Calculated properties

Ga₆In₇Cu₁₄TlO₂₈ (P3̄, no. 147), temperature: 300, carriers: electrons, doping: 19
functional: r2SCAN
thermoelectric power factor (PF) anisotropy ratio, best/worst axis, with electron doping optimised for the best axis (AMSET, T = 300 K): 1.1
maximum figure of merit zT under electron doping at 300 K using an assumed lattice thermal conductivity: 0.13
deformation potential constant E1 for electrons: 6.8 eV
optical dielectric constant (AMSET input): 5.3
low-frequency dielectric constant used as input to AMSET: 9.7

HfZrOs2Ir2Al2 (P-4m2)
functional: HSE06
calculated energy band gap: 0.99 eV

AgNa₇Te₄ (P4̄3m, no. 215)
functional: HSE06
calculated lowest direct bandgap: 2.44 eV
bandgap calculated with spin–orbit coupling (SOC): 2.20 eV

InBa₂SbTe₂ (Pnma, no. 62)
functional: HSE06
magnetization M: 0.00 μ_B/atom

Ta3V10S24 (Cm)
functional: r2SCAN
remark: the magnetic order is undecided
magnetization M: 0.08 μ_B/atom

In₂Mo₂TiC₂ (P3m1, no. 156)
functional: r2SCAN
compression modulus: 151 GPa

CrMg₂O₅ (C2/m, no. 12)
functional: HSE06
calculated lowest direct bandgap: 3.27 eV

Th₂CN (R3̄m, no. 166), (101̄4) facet
functional: RPBE
adsorption energy of atomic hydrogen at the GGA-RPBE level: -0.46 eV

perovskite caesium calcium hydride
functional: r²SCAN+U ΔSCF, scaled to measurement
estimated lowest 4f→5d absorption energy of Ce³⁺: 2.39 eV

La₂OS (R3̄m, no. 166), (101̄1) facet
functional: r2SCAN
work function: 2.36 eV

CHA-type silicon dioxide
functional: r²SCAN+rVV10
compression modulus: 60 GPa
experiment: SiO2 (amorphous): bulk modulus = 38 GPa (293 K)

BiNa₂SbSe₄ (P2/m, no. 10)
functional: r2SCAN
magnetization M: 0.00 μ_B/atom

PdBeSe₂ (P4₂/mmc, no. 131)
functional: r2SCAN
enthalpy of formation: -0.63 eV/atom

VAuO₃ (Pbcm, no. 57)
functional: r2SCAN
mass density: 6.00 g/cm3
energy above the lowest-energy combination of other phases: 75 meV/atom
energy of cohesion: 5.01 eV/atom

La₃As₂S (Immm, no. 71)
functional: r2SCAN
shear modulus μ: 44 GPa
modulus of elasticity in tension: 111 GPa

CuCa₃Sr₃Li₈P₃N₁₂ (P2₁, no. 4)
functional: an estimate of Ce³⁺'s light (r²SCAN+U ΔSCF and a learned potential's force constants)
estimated ΔE_Stokes(Ce³⁺): 0.38 eV
estimated PL linewidth of each Ce(III) doublet component at T = 300 K: 257 meV

IrCa (I4₁/amd, no. 141), point defect V_Ca[0], calcium chemical potential at its upper limit
functional: r2SCAN
formation energy E_f: 3.64 eV

La₅Te₃ (P6₃/mcm, no. 193)
functional: r²SCAN+rVV10
enthalpy of formation: -1.34 eV/atom

Ti₂MgN₃ (P6₃/mcm, no. 193)
functional: r2SCAN
flatness of the minimum-surface-energy crystal shape: 1
proportion of the equilibrium particle surface occupied by the dominant facet type: 44 %
average surface energy γ_avg of the Wulff particle: 1.95 J/m²
E_form (5 nm NP): -1.442 eV/atom
sphericity of the equilibrium crystal shape: 0.94

CoNiGa2 (Fm-3m), no spin
functional: r2SCAN
average volume per atom: 11.7 Å³/atom

bismuth trisulfide (Pnma, no. 62)
functional: HSE06+D3
enthalpy of formation: -0.43 eV/atom
experiment: formation enthalpy = -143.1 kJ/mol (orthorhombic, 298 K)

PdCd₂O₄ (P4₁22, no. 91)
functional: r2SCAN
compression modulus: 141 GPa

Al₃GaP₄ (P6₃mc, no. 186)
functional: HSE06
calculated energy band gap: 2.21 eV

Pa₃CsO₂N₄ (P3̄m1, no. 164)
functional: r2SCAN
average volume per atom: 15.9 Å³/atom